hexagonal ordered Mo0.75W0.25N (P-6m2) / PBEsol / density of states within about 0.2 eV of the Fermi level 0.519 states/eV per atom
orthorhombic Ta3Co5 (Cmmm) / SevenNet-0 (machine-learned potential) (remark: doubtful: it relaxed to a cell whose proportions differ from the given one's by over 8%) / shear modulus (Hill average) 42.11 GPa / Young's modulus (Hill average) 118.2 GPa / highest zone-centre vibration of the computed cell 183.8 cm⁻¹ / Poisson's ratio (Hill average) 0.404 / longitudinal speed of sound in a polycrystal 4.441 km/s / transverse speed of sound in a polycrystal 1.783 km/s
orthorhombic Ca2MgTe2S (Immm) / WC / lowest optical phonon at the zone centre (negative if imaginary) -133.8 cm⁻¹
Zr2S (P63/mmc) / r2SCAN (remark: without LO-TO splitting) / highest zone-center phonon frequency 318 cm-1
tetragonal Zr4CoPd (P4/mmm), at the lattice parameters of Ti4CoPd / PBEsol (remark: without LO-TO splitting) / highest zone-center phonon frequency 292 cm-1
V2AlC MAX phase (P63/mmc) / PBEsol / resistivity from phonons at 300 K (in the basal plane) 12.22 μΩ cm / resistivity from phonons at 300 K (along c) 47.69 μΩ cm / electron-phonon coupling constant λ 0.258 / electrons' mean free path at 300 K 8.124 nm; vs measured: resistivity 26 μΩ cm (295 K), resistivity 80 μΩ cm (polycrystal, 295 K, four-probe)
Ag2HgGeSe2Te2 (Fmm2), -3% uniaxial strain along [100] / HSE06 / volume 29.2 Å³/atom
orthorhombic Hf2SnSiO8 (Cmm2) / r2SCAN / calculated smallest direct gap 3.626 eV